ZrMnNi<sub>2</sub>Ga<sub>2</sub> (P-3m1, #164); DFT (r2SCAN); largest atomic magnetic moment 3.87 μ_B; saturation magnetisation μ_0M_s 0.00 T; unsigned degree of spin polarisation at E<sub>F</sub> 0.00 %; lowest energy among non-FM spin configurations, referenced to FM -80 meV per magnetic atom
CaNi3Se4 (P2/m); DFT (r2SCAN); largest atomic magnetic moment 1.28 μ_B; saturation magnetisation μ_0M_s 0.00 T
Mn<sub>2</sub>Cu (Fddd, #70); DFT (r2SCAN); largest atomic magnetic moment 3.67 μ_B; saturation magnetisation μ_0M_s 0.00 T; unsigned degree of spin polarisation at E<sub>F</sub> 0.00 %; lowest energy among non-FM spin configurations, referenced to FM -276 meV per magnetic atom
MnZn<sub>2</sub>Ga<sub>2</sub>P<sub>4</sub> (P3m1, #156); r2SCAN+rVV10; largest atomic magnetic moment 3.75 μ_B; saturation magnetisation μ_0M_s 0.00 T; lowest energy among non-FM spin configurations, referenced to FM -264 meV per magnetic atom
Cu<sub>2</sub>MnTiO<sub>6</sub> (P1, #1); r2SCAN+U; largest atomic magnetic moment 2.64 μ_B; saturation magnetisation μ_0M_s 0.00 T; lowest energy among non-FM spin configurations, referenced to FM -3 meV per magnetic atom
Zn2Ni2O5 (C2/m); r2SCAN+U (remark: the magnetic order is undecided); largest atomic magnetic moment 1.46 μ_B; saturation magnetisation μ_0M_s 0.26 T; unsigned degree of spin polarisation at E<sub>F</sub> 91 %; lowest energy among non-FM spin configurations, referenced to FM 0.0 meV per magnetic atom
Zr2Cr3Si5 (P63/mmc); DFT (r2SCAN) (remark: the magnetic order is undecided); largest atomic magnetic moment 2.00 μ_B; saturation magnetisation μ_0M_s 0.00 T; unsigned degree of spin polarisation at E<sub>F</sub> 0.00 %
NbVS3 (P6322); r2SCAN+rVV10 (remark: the magnetic order is undecided); largest atomic magnetic moment 1.76 μ_B; saturation magnetisation μ_0M_s 0.00 T; unsigned degree of spin polarisation at E<sub>F</sub> 0.00 %; lowest energy among non-FM spin configurations, referenced to FM -3 meV per magnetic atom
Co2Rh (I4/mmm); DFT (r2SCAN); largest atomic magnetic moment 2.18 μ_B; saturation magnetisation μ_0M_s 1.61 T; unsigned degree of spin polarisation at E<sub>F</sub> 71 %; lowest energy among non-FM spin configurations, referenced to FM 132 meV per magnetic atom
Ti<sub>2</sub>Fe<sub>2</sub>RhSn (P-3m1, #164); DFT (r2SCAN) (remark: the magnetic order is undecided); largest atomic magnetic moment 1.71 μ_B; saturation magnetisation μ_0M_s 0.00 T; unsigned degree of spin polarisation at E<sub>F</sub> 0.00 %; lowest energy among non-FM spin configurations, referenced to FM -1 meV per magnetic atom
Cu2RuO3 (P1); DFT (r2SCAN); largest atomic magnetic moment 0.79 μ_B; saturation magnetisation μ_0M_s 0.02 T; unsigned degree of spin polarisation at E<sub>F</sub> 11 %
trivanadium pentoxide (Cmcm, #63); r2SCAN+U; largest atomic magnetic moment 1.44 μ_B; saturation magnetisation μ_0M_s 0.65 T; unsigned degree of spin polarisation at E<sub>F</sub> 100 %; lowest energy among non-FM spin configurations, referenced to FM 8 meV per magnetic atom [measured: V3O5 (P2/c): ordered moment 0.67 μB (for V, 1.5 K, neutron powder diffraction)]
NaLiMn2As2 (P4/nmm); DFT (r2SCAN); largest atomic magnetic moment 3.88 μ_B; saturation magnetisation μ_0M_s 0.00 T; lowest energy among non-FM spin configurations, referenced to FM -481 meV per magnetic atom
Nb<sub>4</sub>CrC<sub>4</sub> (I4/m, #87); DFT (r2SCAN); largest atomic magnetic moment 2.50 μ_B; saturation magnetisation μ_0M_s 0.00 T; unsigned degree of spin polarisation at E<sub>F</sub> 0.00 %; lowest energy among non-FM spin configurations, referenced to FM -51 meV per magnetic atom
Sc<sub>3</sub>O<sub>5</sub> (P-1, #2); DFT (r2SCAN); largest atomic magnetic moment 0.33 μ_B; saturation magnetisation μ_0M_s 0.00 T; lowest energy among non-FM spin configurations, referenced to FM -1 meV per magnetic atom
MnFeSe2I (R3m); r2SCAN+rVV10; largest atomic magnetic moment 4.25 μ_B; saturation magnetisation μ_0M_s 0.00 T; lowest energy among non-FM spin configurations, referenced to FM -258 meV per magnetic atom